Calculated properties

TaNb4C5 (space group R-3m), +0.75% shear strain between [11-20] and [0001]; PBE; density of states within about 0.2 eV of the Fermi level: 0.386 states/eV per atom; energy relative to the unstrained cell: 0.486 meV/atom; shear stress: 1.823 GPa
PtPdGe2 (space group P21/m); PBEsol; volume: 16.0 Å³/atom
CoNi (space group P63/mmc, hexagonal), on the lattice of CoCu; r2SCAN; density of states within about 0.2 eV of the Fermi level: 1.047 states/eV per atom; mean Fermi velocity: 3.388 10⁵ m/s; spin polarisation near the Fermi level: -73.75 %; largest spin moment on one atom: 1.934 μB; vs measured: unstrained CoNi (Fm-3m): ordered moment 1.8 μB (for Co, neutron diffraction)
ScGa2AlO6 (space group R3, rhombohedral), +1.5% biaxial strain in the (0001) plane; PBE; computed band gap: 3.41 eV
Sc2Fe3Ga (space group P63/mmc, hexagonal); PW91; density of states within about 0.4 eV of the Fermi level: 0.916 states/eV per atom; spin polarisation near the Fermi level: -28.60 %; largest spin moment on one atom: 1.760 μB
B2 WMo (space group Pm-3m), -4.5% uniaxial strain along [111], other dimensions held; r2SCAN; density of states within about 0.2 eV of the Fermi level: 0.466 states/eV per atom; energy relative to the unstrained cell: 54.79 meV/atom; uniaxial stress, positive in tension: -26.27 GPa
CrMoN2 (space group P-3m1), at 2 GPa; r2SCAN (remark: doubtful); volume: 9.0 Å³/atom
BaHfO2F2 (space group R3m); PBEsol; computed smallest direct gap: 4.535 eV
Y3GaN4 (space group Pm-3m); MACE-MPA-0 (machine-learned potential); volume: 13.9 Å³/atom
Co2SiO4 (space group Fd-3m, cubic), +0.8% biaxial strain in the (110) plane; PBEsol; net magnetic moment: 0.86 μB/atom
SnSi3CGe3 (space group Cm, monoclinic), -2.25% biaxial strain in the (001) plane, other dimensions held; GFN1-xTB (tight binding); energy relative to the unstrained cell: 14.18 meV/atom; mean in-plane stress, positive in tension: -5.255 GPa
Sr2ZnN2 (space group I4/mmm, tetragonal), -1% biaxial strain in the (001) plane; PBEsol; lattice constant a: 3.779 Å; lattice constant c: 12.75 Å; density: 4.902 g/cm³; mean distance to the nearest neighbour: 2.105 Å; shortest distance from Zn to its first shell of neighbours: 1.821 Å; longest distance from Zn to its first shell of neighbours: 1.821 Å; vs measured: unstrained Sr2ZnN2 (I4/mmm): a = 3.857, c = 12.935 Å (diffraction)